According to rVV10, a La-for-Hf substitution (site 4 of 4) in Hf4TaSe5Te5 in P3m1, no. 156 (1 in 12) has a density of states within about 0.4 eV of the Fermi level of 0.345 states/eV per atom. In the lab, SrTiO3 (cubic perovskite, Pm-3m) shows an ionisation energy of 7.5 eV ((001) face, photoelectron spectroscopy). According to DFT-r2SCAN, the (11-20) SrTiO3 surface in R-3, no. 148 (5.4 Å film) has an ionization energy of 6.03 eV. At the HLE16 level, a (001) surface slab of CaO2 (about 14 Å thick, with Sr for the outermost Ca) shows an electron affinity of 1.81 eV. According to DFT-HSE06, a S-for-O substitution in CaZrTeO6 in P312, no. 149 (1 in 18) has a substitution energy of 2.92 eV. At the DFT-PBEsol level, NiAgIn4 in P4/mmm, no. 123 shows a density of states within about 0.4 eV of the Fermi level of 0.404 states/eV per atom. According to DFT-HSE06, BaRa2Al3Si3H3 in R3, no. 146 has an onset of strong absorption (10 per μm) of 1.795 eV, a reflectance at 589 nm of 37.47 %, a refractive index at 589 nm of 4.072, an extinction coefficient at 589 nm of 0.568, a refractive index at 193 nm of 1.146 and an extinction coefficient at 193 nm of 2.098. According to DFT-HSE06, PdAuAgIn in I-4m2 has an elastic constant C33 of 137.0 GPa, an elastic constant C44 of 53.02 GPa and a Poisson's ratio (Hill average) of 0.404. At the DFT-PBEsol level, the (100) VNiSi surface in Pnma, no. 62 (14.8 Å film) (remark: doubtful: the cells may be in different spin or electronic states, so their differences needn't come from the stated change) shows a surface energy of 3.27 J/m². At the HSE12s+SOC level, the (110) TiTaW2 surface in F-43m, no. 216 (6.7 Å film) shows a density of states within about 0.2 eV of the Fermi level of 1.036 states/eV per atom. At the TASK level, the (11-20) Hf2ZrN2 surface in R3m, no. 160 (11.2 Å film) shows a work function of 3.10 eV. According to DFT-r2SCAN, Mn3Fe6PdNi2 in P4mm, no. 99 has a density of states within about 0.4 eV of the Fermi level of 0.637 states/eV per atom, a spin polarisation near the Fermi level of -52.35 % and a largest spin moment on one atom of 3.666 μB. According to r2SCAN-L, Nb6InS8 in P3, no. 143 (remark: doubtful) has a density of states within about 0.4 eV of the Fermi level of 0.318 states/eV per atom. According to DFT (LDA), the (11-20) MgHfAs2 surface in R-3m, no. 166 (9.5 Å film) has a work function of 4.68 eV. At the r2SCAN+SOC level, MoN2 in P-6m2, no. 187 shows a calculated widest gap near the Fermi level of 0.980 eV and a calculated gap between filled and empty levels of 0.980 eV. According to DFT-PBEsol, NbVRu2 in P4/mmm, no. 123 has a volume of 14.3 Å³ per atom. At the HSEsol level, a neutral La vacancy (14-fold site) in La5SnGe2 in Fmmm (32-atom cell) shows a density of states within about 0.4 eV of the Fermi level of 0.796 states/eV per atom.